| formula | space group | case | functional | result | experimental value |
|---|---|---|---|---|---|
| aluminum nitride | P-6m2, hexagonal | - | revPBE+D3(BJ) | cell volume per atom 9 Å³/atom | AlN (P63mc): volume 10.43 Å³/atom (diffraction) |
| CsLuHf2O6 | Amm2 | at 1.5 GPa | PBEsol+U | calculated lowest direct bandgap 4.376 eV | - |
| Mg<sub>2</sub>Cd<sub>2</sub>Se<sub>3</sub>Te | P3m1, trigonal | +3.6% equibiaxial strain in (0001) | PBE0 | calculated lowest direct bandgap 2.521 eV | - |
| Ni<sub>2</sub>Pd<sub>2</sub>Si<sub>3</sub>Ge | Pm, monoclinic | constrained to the Pt<sub>2</sub>Pd<sub>2</sub>Si<sub>3</sub>Ge lattice | MS2 | average DOS within approximately ±0.2 eV of the Fermi level 0.330 states/eV per atom | - |